- Al4N3P (I-42m): MACE-MPA-0 (machine-learned potential) (remark: without LO-TO splitting) top zone-centre optical mode 622 1/cm
- hcp Ir (#194), +3.6% biaxial strain in the (11-20) plane, other dimensions held: PBEsol (remark: without LO-TO splitting) top zone-centre optical mode 154 1/cm
- Ti<sub>2</sub>RuZn (#123): PBEsol (remark: without LO-TO splitting) top zone-centre optical mode 306 1/cm
- BaCd2O3 (Immm): Hartree-Fock+SOC (remark: without LO-TO splitting) top zone-centre optical mode 437 1/cm
- Li<sub>3</sub>PS<sub>4</sub> (#121): r2SCAN+D3(BJ) (remark: without LO-TO splitting) top zone-centre optical mode 541 1/cm
- BaMgCu2Al2 (P-3m1): PBEsol (remark: without LO-TO splitting) top zone-centre optical mode 307 1/cm
- Pt<sub>3</sub>TeS<sub>2</sub>Se<sub>3</sub> (#8), -3% uniaxial strain along [010]: rVV10 (remark: without LO-TO splitting) top zone-centre optical mode 293 1/cm
- In4P3Sb (I-42m): GFN1-xTB (tight binding) (remark: without LO-TO splitting) top zone-centre optical mode 336 1/cm
- HfSeH2 (Pmn21), -2% uniaxial strain along [100]: PET-OMAD-S (machine-learned potential) (remark: without LO-TO splitting) top zone-centre optical mode 1447 1/cm
- Ti4C3N (Pm-3m): HSE06 (remark: without LO-TO splitting) top zone-centre optical mode 632 1/cm
- ordered Mg<sub>0.25</sub>Hg<sub>0.125</sub>Zn<sub>0.625</sub>Se (#156): HSE06 (remark: without LO-TO splitting) top zone-centre optical mode 334 1/cm
- theta-Al<sub>2</sub>O<sub>3</sub> (#12), -1% biaxial strain in the (001) plane: r2SCAN (remark: without LO-TO splitting) top zone-centre optical mode 848 1/cm; vs measured: unstrained Al2O3 (corundum, R-3c): highest zone-centre phonon 751 cm⁻¹ (ceramic, Raman backscattering)
- Cu<sub>2</sub>ZnCl<sub>4</sub> (#121): PBEsol (remark: without LO-TO splitting) top zone-centre optical mode 285 1/cm
- SnSi4C (Imm2), at 12 GPa: LDA (remark: without LO-TO splitting) top zone-centre optical mode 651 1/cm
- ordered ZrTa<sub>0.5</sub>Nb<sub>0.5</sub>Ge (#71), -3% biaxial strain in the (001) plane: r2SCAN (remark: without LO-TO splitting) top zone-centre optical mode 300 1/cm
- YSbO<sub>3</sub> (#160): PBEsol (remark: without LO-TO splitting) top zone-centre optical mode 655 1/cm
- ScTiCuGa (#99): HSE06 (remark: without LO-TO splitting) top zone-centre optical mode 252 1/cm
- AgNCO (#11), -1% biaxial strain in the (001) plane: r2SCAN+D3(BJ) (remark: without LO-TO splitting) top zone-centre optical mode 2249 1/cm; vs measured: unstrained AgNCO (P21/m): highest zone-centre phonon 2152 cm⁻¹ (powder, FT-IR absorption)
- KMg2Cd2P3 (R-3m), on the lattice of KMg2Cd2As3: r2SCAN (remark: without LO-TO splitting) top zone-centre optical mode 372 1/cm
- InGaAlN<sub>3</sub> (#8): PBEsol (remark: without LO-TO splitting) top zone-centre optical mode 692 1/cm
- Y<sub>4</sub>AsP<sub>2</sub>Te (#65): HSE06 (remark: without LO-TO splitting) top zone-centre optical mode 273 1/cm
- Cu<sub>2</sub>SnCl<sub>6</sub> (#146): HSE06+D3(BJ) (remark: without LO-TO splitting) top zone-centre optical mode 310 1/cm
- BaZrSe3 (Cmmm): MACE-MPA-0 (machine-learned potential) (remark: without LO-TO splitting) top zone-centre optical mode 195 1/cm
- LiAu2BiCl6 (R-3): SevenNet-0+D3(BJ) (machine-learned potential) (remark: without LO-TO splitting) top zone-centre optical mode 258 1/cm
- Sc<sub>6</sub>AlN<sub>7</sub> (#71): HSE06 (remark: without LO-TO splitting) top zone-centre optical mode 733 1/cm
- rocksalt ScSe (#225), +1% biaxial strain in the (001) plane: MACE-MPA-0 (machine-learned potential) (remark: without LO-TO splitting) top zone-centre optical mode 195 1/cm
- CdSnSe<sub>2</sub> (#123): PET-OMat-S (machine-learned potential) (remark: without LO-TO splitting) top zone-centre optical mode 106 1/cm
- Mn<sub>2</sub>GaC MAX phase (#194): HSE06 (remark: without LO-TO splitting) top zone-centre optical mode 572 1/cm
- CdBeSe<sub>2</sub> (#122): r2SCAN (remark: without LO-TO splitting) top zone-centre optical mode 489 1/cm
- TiPtAu (#129): HSE06 (remark: without LO-TO splitting) top zone-centre optical mode 274 1/cm
- Ta<sub>5</sub>V (#123), +3% uniaxial strain along [110], other dimensions held: HSE06 (remark: without LO-TO splitting) top zone-centre optical mode 209 1/cm
- CdSiBi<sub>2</sub> (#122), -2% uniaxial strain along [100]: PBEsol (remark: without LO-TO splitting) top zone-centre optical mode 298 1/cm